Calculated properties

| compound | symmetry | case | functional | remark | result | experiment |
|---|---|---|---|---|---|---|
| K2Fe6O7 | Pnnm, orthorhombic | - | PBE+U | - | magnetization M 0.00 μB/atom | - |
| GeScInTe4 | Cccm, orthorhombic | - | PBE | doubtful | energy relative to the ordered I-4m2 structure -0.421 meV atom⁻¹ | - |
| bismuth disulfide | C2/m, monoclinic | - | PBE+D3(BJ) | - | minimum first-shell coordination distance d_min of S 2.053 Å; distance from S to its farthest first-shell neighbor 2.827 Å | - |
| Cd6ZnS7 | I-4m2, tetragonal | (110) biaxial strain, ε = -2% | PET-OMat-S+D3(BJ) (machine-learned potential) | - | mean atomic volume 24.0 Å^3/atom | - |
| ScInSiGeO7 | P1 | - | PBEsol | - | lattice parameter along the a axis 4.829 Å; cell parameter along the b axis 5.437 Å; unit-cell parameter c 5.442 Å; calculated density 4.607 g/cc; mean NN distance 1.757 Å; minimum first-shell coordination distance d_min of In 2.081 Å | - |
| In2GaTlTe6 | P-6m2, hexagonal | - | HSEsol | - | calculated band-gap energy 0.00 eV | - |
| ordered Hf0.5Zr0.5O2 | Pc, monoclinic | +0.75% uniaxial strain parallel to [001] | HSE06@PBE | - | calculated band-gap energy 5.72 eV | - |
| 1T-hafnium disulfide | P-3m1, trigonal | (0001) biaxial strain, ε = +3% | PBE+D3(BJ) | - | mean atomic volume 22.5 Å^3/atom | - |
| B2AlP3 | Imm2, orthorhombic | - | SevenNet-l3i5 (machine-learned potential) | - | Debye temperature from elastic constants 692.1 K | - |
| HfTaS2Se2 | Pm, monoclinic | - | PBE+D3(BJ) | - | minimum first-shell coordination distance d_min of Se 2.594 Å; distance from Se to its farthest first-shell neighbor 2.660 Å | - |
| ordered In0.25Ga0.375Al0.375N | Pm, monoclinic | Pm ordering, 60% unlike pairs | HSE06@PBE | - | calculated smallest valence-to-conduction band gap at the same k-point 2.225 eV | - |
| SrPbTi2O6 | Fm-3m, cubic | - | MACE-MPA-0 (machine-learned potential) | without LO-TO splitting | highest-frequency Γ mode without LO–TO splitting 779 1/cm | - |
| MgZnO2 | C2/m | - | PBEsol | - | E_form -2.07 eV atom⁻¹ | - |
| AlGe2TaO6 | Fm-3m | at 4 GPa | LDA | - | calculated band-gap energy 1.99 eV | - |
| ordered Sc0.75Al0.25N | C2/m, monoclinic | +4.5% shear, axes [100] and [010] | PBE | - | hole effective mass (harmonic mean over directions) 0.422 mₑ; strain energy 8.624 meV atom⁻¹; shearing stress (τ) 5.716 GPa | - |
| ordered W0.25Mo0.75N | P-3m1, trigonal | (0001) biaxial strain, ε = +1% | TPSS | - | electronic density of states near the Fermi level (within about 0.2 eV) 0.371 states/eV per atom | - |
| TiVSi4 | Amm2, orthorhombic | - | TPSS | - | electronic density of states near the Fermi level (within about 0.2 eV) 0.505 states/eV per atom | - |
| zinc-blende indium phosphide | F-43m, cubic | - | PET-OMat-S+D3(BJ) (machine-learned potential) | - | estimated Vickers hardness (empirical correlation) 4.536 GPa; aggregate compressional wave velocity V_P 4.685 km s⁻¹; isotropic aggregate V_S 2.519 km s⁻¹; Debye temperature from elastic constants 284.2 K | Knoop hardness = 535 kgf/mm², or 5.25 GPa (cubic, 298 K), longitudinal speed of sound = 4.99 km/s, transverse speed of sound = 3.1 km/s (zincblende, 300 K), Debye temperature = 420 K |
| Cu3In2GaSe6 | P-4m2, tetragonal | (001) biaxial strain, ε = +1% | PBEsol | - | ε_zz (z normal to the (001) plane) -1.309 % | - |
| TaCuAl2 | I-4m2, tetragonal | - | MACE-MPA-0 (machine-learned potential) | - | bulk modulus K 153 GPa | - |
| InGaAlAs3 | Cm | - | PBEsol | - | hole effective mass (harmonic mean over directions) 0.093 mₑ | - |
| ordered Ga0.2Al0.8As | R3m, rhombohedral | +2.4% uniaxial strain parallel to [0001] | PBEsol | - | calculated smallest valence-to-conduction band gap at the same k-point 1.129 eV | - |
| ordered Ga0.25Al0.75P | Cm, monoclinic | - | GLLB-SC | - | calculated band-gap energy 2.74 eV | - |
| stannite CuZn2InSe4 | - | - | PET-OMat-S (machine-learned potential) | - | E_form -0.57 eV atom⁻¹ | - |
| Ca2Hg3Ge | R-3m, rhombohedral | - | r2SCAN | doubtful: it includes the strain energy of another functional's geometry | E_form -0.31 eV atom⁻¹ | - |
| Ag3Cu3Sn2 | Pmm2, orthorhombic | +1.5% shear, axes [010] and [100] | PET-OMAD-S (machine-learned potential) | - | strain energy 0.282 meV atom⁻¹; shearing stress (τ) 0.427 GPa | - |
| Ge2SiC | P3m1, trigonal | (0001) biaxial strain, ε = +3% | GFN1-xTB (tight binding) | - | mean atomic volume 19.0 Å^3/atom | - |
| HfSnCl8 | P2 | -3% uniaxial strain along [100] | PBE+D3(BJ) | - | strain energy 2.885 meV atom⁻¹; stress along the uniaxial loading direction (positive for tension) -0.978 GPa | - |
| chalcopyrite silver aluminum telluride | - | (001) biaxial strain, ε = +1.6% | PBE | - | mean atomic volume 31.8 Å^3/atom | unstrained AgAlTe2 (I-42d): volume = 29.31 Å³/atom (diffraction) |
| KCoSbO4 | R-3, rhombohedral | - | PBE+U | - | magnetization M 0.43 μB/atom | - |
| WSnS2Se2 | P3m1, trigonal | - | rev-vdW-DF2 | - | E_form -0.34 eV atom⁻¹ | - |
| TiNb7N8 | P2/m, monoclinic | - | PBE | - | electronic density of states near the Fermi level (within about 0.4 eV) 0.414 states/eV per atom | - |